Calculated properties

CuP$_{2}$BiSe$_{6}$ in R$\bar{3}$, atomically thin sheet, 1L by LDA → calculated E$_{g}$^dir 1.414 eV [experiment: bulk CuP2BiSe6 (P-31c): band gap 1.2 eV (powder, 295 K, diffuse reflectance)]